[HSEsol] alpha-cristobalite SiO2 [P41212]: computed energy gap = 7.29 eV [expt.: SiO2 (amorphous): band gap 8.9 eV (approximate)]
[PBE0@PBE] Ga₃AlN₄ [Pm], under biaxial strain of -3% in the (001) plane, other dimensions fixed: computed energy gap = 4.59 eV [expt.: Al0.25Ga0.75N (alloy): optical gap 4.2 eV (film, nanostructure, 10 K, approximate absorption edge, waveguide layer in GaN quantum dot heterostructure, photoluminescence excitation)]
[HSE06] cesium monoxide (Cs₂O), two-dimensional (2D) nanosheet: computed energy gap = 1.44 eV
[PBE0@PBE] HgCd₃S₃Se [P3m1], at the lattice parameters of HgZn₃S₃Se: computed energy gap = 1.94 eV
[HSE06@PBE] GeHfO₃ [I4/m]: computed energy gap = 3.01 eV
[HSE06] Ge₅Si [P3m1], -2% equibiaxial strain in (0001): computed energy gap = 0.83 eV
[LDA] LiW₂O₄ [Fd3̄m], external pressure of 9 GPa: computed energy gap = 0.00 eV
[PBEsol] Hg2PI [P3m1]: computed energy gap = 0.00 eV
[HSEsol] titanium(IV) oxide (TiO₂) [P6₂22]: computed energy gap = 4.93 eV [expt.: TiO2 (phase not stated): band gap 3.0 eV (bulk)]
[HSE06@PBE] KBiHf₂O₆ [Amm2]: computed energy gap = 5.20 eV
[PBE+D3(BJ)] Ag₂H₂PCl [Amm2], external pressure of 6 GPa: computed energy gap = 0.00 eV
[PBEsol] YSc₂InN₄ [I4/mmm]: computed energy gap = 0.60 eV
[HSE06@PBE] YInN2 [C2/m], +2% uniaxial strain along [100]: computed energy gap = 1.33 eV
[LDA] MgZn₅Se₆ [P3m1]: computed energy gap = 1.38 eV
[HSE06] Li₃Fe₃PdO₈ [R3̄m], +1.6% equibiaxial strain in (0001): computed energy gap = 2.64 eV
[HSE06@PBE] Cs₆OBr₄ [R3̄c], at the lattice parameters of Rb₆OBr₄: computed energy gap = 3.61 eV
[HSE06@PBE] KAs₄O₆I [P6/mmm], +1.5% equibiaxial strain in (0001): computed energy gap = 3.08 eV
[LDA] SbVTe₄ [Pmn2₁]: computed energy gap = 0.00 eV
[rSCAN] InGaSSe, two-dimensional (2D) nanosheet: computed energy gap = 1.80 eV
[HSE06@PBE] Si₂GeN₄ [P2₁/m], under biaxial strain of +2.4% in the (100) plane, other dimensions fixed: computed energy gap = 4.57 eV
[HSE06@PBE] Al₄Te₂SeS [P3m1], external pressure of 8 GPa: computed energy gap = 1.00 eV
[mBJ] InGa₃N₄ [P3m1], +0.5% equibiaxial strain in (0001): computed energy gap = 1.65 eV [expt.: InGa3N4 (alloy, P63mc): band gap 2.55 eV (film, 105 nm, 295 K, optical transmission)]
[GLLB-SC] HfTiO4 [Pc], +2.4% uniaxial strain along [010]: computed energy gap = 4.95 eV [expt.: HfTiO4 (orthorhombic, Pbcn): optical gap 3.42 eV (film, annealed, indirect allowed transition, XPS Hf:Ti 0.38:0.62, optical absorption)]
[r2SCAN] Nb₃WC₂ [Cm], +1% axial strain along [001] at fixed cross-section: computed energy gap = 0.00 eV
[PBEsol] rutile-type cobalt difluoride (remark: not the ground state; doubtful: the gap is so narrow that the bands may be crossed or inverted): computed energy gap = 0.13 eV
[PBE0@PBE] SnPtS2Se2, sheet: computed energy gap = 2.30 eV
[LDA] lithium aluminum iodide (LiAlI₄) [Pban]: computed energy gap = 2.72 eV
[r2SCAN] MoCoSi [F4̄3m]: computed energy gap = 0.00 eV
[PW91] Nb₃VC₂ [P3m1]: computed energy gap = 0.00 eV
[PBE] HfCoSi₄ [Amm2]: computed energy gap = 0.00 eV
[PBE0] 2H-tungsten(IV) selenide, -2% equibiaxial strain in (0001): computed energy gap = 2.06 eV [expt.: unstrained WSe2 (P63/mmc): band gap 1.23 eV]
[LDA] Ti₃Zn [Pm3̄m]: computed energy gap = 0.00 eV